LiMgLa2Rh2Si4 (space group C222)
functional: r2SCAN meta-GGA
aggregate shear-wave velocity V_S: 3.120 km s⁻¹
Debye temperature from elastic wave velocities: 391.9 K

SrAgVTe3 (space group P21/m)
functional: DFT (PBEsol)
E_f: -0.66 eV atom⁻¹

Rb2PdF3Cl (space group Amm2), (110) slab, 7.1-Å-thick slab
functional: PET-MAD-S 1.6 (machine-learned potential)
surface energy per unit area: 0.28 J/m2

ThPt4Ge12 (space group Im-3), Zn_Pt, 1 in every 8 substituted
functional: r2SCAN meta-GGA
D(E) averaged from about 0.4 eV below to about 0.4 eV above E_F: 0.369 states/eV per atom

La3TiAlS7 (space group P63)
functional: PBEsol+DMFT
largest screened d-shell local moment in the paramagnetic phase: 1.393 μB
highest instantaneous on-site magnetic moment of the d electrons: 1.875 μB

Pd6Sb2P (space group P-62m), (10-10) surface, 12.0 Å film
functional: HSEsol
theoretical band gap: 0.00 eV

ZnSn2Bi (space group R3m), (11-20) surface, 6.5 Å film
functional: r2SCAN meta-GGA
mean nearest-neighbour distance: 2.820 angstrom
slab thickness between the outermost nuclei: 5.185 angstrom
minimum distance between any two atoms: 2.702 angstrom

Sr2Pd3AgBi4 (space group P-4m2), neutral Pd vacancy (5-fold site), 30-atom cell
functional: vdW-DF-cx
D(E) averaged from about 0.4 eV below to about 0.4 eV above E_F: 0.467 states/eV per atom

MgZrGa2 (space group P4/mmm), Si_Ga, 1 in every 16 substituted
functional: DFT (PBEsol)
substitution energy: 0.31 eV

Ga3PAs2 (space group C2221), neutral P_As (site 2 of 2), 24-atom supercell
functional: HISS
theoretical maximum gap around the Fermi energy: 2.245 eV
theoretical energy gap between occupied and unoccupied states: 2.245 eV

FeCo3Ni4 (space group R3m)
functional: r2SCAN meta-GGA
volume per atom: 10.8 Å^3/atom

GaAlSe3, neutral Al_Ga in a sheet, 60-atom supercell
functional: DFT (PBEsol)
ionization energy: 6.11 eV

ScHfN (space group P3m1)
functional: r2SCAN+SOC
remark: doubtful: it includes the strain energy of another functional's geometry
E_f: -1.36 eV atom⁻¹

RbCaBrI2 (space group P21/m), (010) slab, 9.2-Å-thick slab
functional: PBEsol+D3(BJ)
electron affinity: 2.26 eV

Sc5SiS4 (space group I4/m), (110) surface, 11.6 Å film
functional: r2SCAN meta-GGA
theoretical band gap: 0.00 eV

triclinic double perovskite strontium magnesium molybdenum oxide, Cl_O (site 1 of 3), 1 in every 24 substituted
functional: HSE06 hybrid DFT
theoretical maximum gap around the Fermi energy: 2.747 eV
theoretical energy gap between occupied and unoccupied states: 0.303 eV
highest spin magnetic moment among all atomic sites: 0.710 μB
measured: undoped Sr2MgMoO6 (P-1): optical gap = 2.7 eV (at room temperature, from the onset of optical absorption)

SrTi2O5 (space group C2), neutral v_O (site 5 of 8), 48-atom supercell
functional: B3LYP
theoretical maximum gap around the Fermi energy: 2.223 eV
theoretical energy gap between occupied and unoccupied states: 1.743 eV
net magnetic moment of the simulation cell (spin only): 2 μB
highest spin magnetic moment among all atomic sites: 0.741 μB

CuFeBr2I2 (space group P1), Te substituting for I (site 1 of 2), 1 in 8
functional: DFT (PBEsol)
theoretical energy gap between occupied and unoccupied states: 0.178 eV
theoretical maximum gap around the Fermi energy: 0.243 eV

CaF2-type cobalt disilicide, Cd_Co, 1 in every 16 substituted
functional: HSE06 hybrid DFT
substitution energy: 3.60 eV

MnAu8Cu2 (space group C2/m), (001) slab, 12.1-Å-thick slab
functional: BEEF-vdW
theoretical band gap: 0.00 eV

NiBiO4 (space group I41md)
functional: HSE06 hybrid DFT
net spin moment: 0.17 Bohr magnetons per atom

LiCaCoH6 (space group F-43m)
functional: LAK
remark: doubtful: it includes the strain energy of another functional's geometry
E_f: -0.47 eV atom⁻¹

MnSO4 (space group Cmcm)
functional: DFT (PBEsol)
E_f: -1.50 eV atom⁻¹
measured: formation enthalpy = -1065.3 kJ/mol (298 K)

Ti2PtAl3 (space group Cmmm)
functional: PET-OMAD-S (machine-learned potential)
E_f: -0.65 eV atom⁻¹